Calculated properties

formula	symmetry	case	theory	remark	volume [Å³ per atom]	experimental value
Mg2Y2AgAu3	I4mm	-	DFT-PBEsol	-	20.1	-
rhombohedral Tl₂PbSe₂O₈	R3̄m	-	WC	-	16.3	-
trigonal Ru₂AlSi₂ (ruthenium aluminum silicide)	P3̄m1	-	AM05	-	14.2	-
CsCl-type potassium hydride	Pm3̄m	+1.2% biaxial strain in the (001) plane	optPBE-vdW	-	20.0	unstrained KH (Fm-3m): volume 23.15 Å³/atom (diffraction)
orthorhombic Y₄AsSb₃	Cmmm	-	DFT-PBEsol	-	27.4	-
rhombohedral CaBi₂SnO₆ (calcium bismuth tin oxide)	R3	-	HSE12	-	15.0	-
tetragonal Ni-Ga-Al compound Ni₃Ga₂Al	P4/mmm	-	r2SCAN-L	-	12.0	-
zinc-blende ZnSe	F-43m	-	DFT (r2SCAN)	-	22.7	volume 22.55 Å³/atom (diffraction)
cubic Mg₃CdS₄ (magnesium cadmium sulfide)	P4̄3m	-	PET-MAD-S 1.6 (machine-learned potential)	-	23.3	-
LaSb2O4I	P4/mmm	-	DFT-PBEsol	-	17.9	-
SnTiPtSe6	R3	-	DFT (LDA)	doubtful: it relaxed to a cell whose proportions differ from the given one's by over 8%	21.8	-
tetragonal rubidium tetrachloropalladate (Rb₂PdCl₄)	P4/mmm	-	LAK	-	32.2	-
monoclinic Y-Zn-Al compound Y₂Zn₃Al	Cm	-	r2SCAN+SOC	-	20.0	-
rhombohedral AlSiS	R3̄m	-	rVV10	-	21.9	-
In3Zn	Pm-3m	-	PET-OMAD-S (machine-learned potential)	-	23.0	-
Cd4Pb2Se5Te	P3m1	at 0.5 GPa	r2SCAN0	-	32.4	-
MgZn4SeTe4	Imm2	-1.2% uniaxial strain along [001]	DFT (LDA)	-	27.1	-
trigonal TlSiS₃	P3̄1m	-	rev-vdW-DF2	-	23.0	-
tetragonal Sr₃Sc₂O₆ (strontium scandium oxide)	I4/mmm	-	DFT-PBEsol	-	14.7	-
orthorhombic Zr-Pd-Au compound ZrPd₃Au₂	Cmmm	+2% biaxial strain in the (001) plane	hybrid DFT (HSE06)	-	16.8	-
rhombohedral Cd₄ZnS₂Se₃	R3m	-1% biaxial strain in the (0001) plane	hybrid DFT (HSE06)	-	26.1	-
tetragonal InGa₂AlSb₄ (indium gallium aluminum antimonide)	P4̄2m	-	DFT (r2SCAN)	-	30.5	-
tetragonal AgCuB₂S₄	I4̄	+1.2% biaxial strain in the (100) plane	r2SCAN+D4	-	15.1	-
tetragonal Li₂InGaSe₄ (lithium indium gallium selenide)	I4̄2m	-	DFT (LDA)	-	23.3	-
PtTe2	P-3m1	-	rVV10	-	26.6	volume 24.43 Å³/atom (diffraction)
hexagonal NaTaSe₂ (sodium tantalum selenide)	P6̄m2	-	SCAN	-	20.1	-
rhombohedral V₂CGa	R3̄m	-	DFT-PBEsol	-	11.7	-
tetragonal Cr-Rh-Sn compound CrRh₂Sn	I4/mmm	-1% uniaxial strain along [110]	SevenNet-l3i5 (machine-learned potential)	-	15.3	-
hexagonal LaRhP (lanthanum rhodium phosphide)	P6₃/mmc	-	SevenNet-0 (machine-learned potential)	-	20.6	-
tetragonal Cs₂YbCl₄ (cesium ytterbium chloride)	I4/mmm	at 3 GPa	DFT-PBEsol	-	30.8	-
tetragonal AlGa₂PSb₂	I4̄m2	-	PET-MAD-S 1.6 (machine-learned potential)	-	26.0	-
orthorhombic In-Sn-Pb compound In₂SnPb	F222	-	AM05	-	27.7	-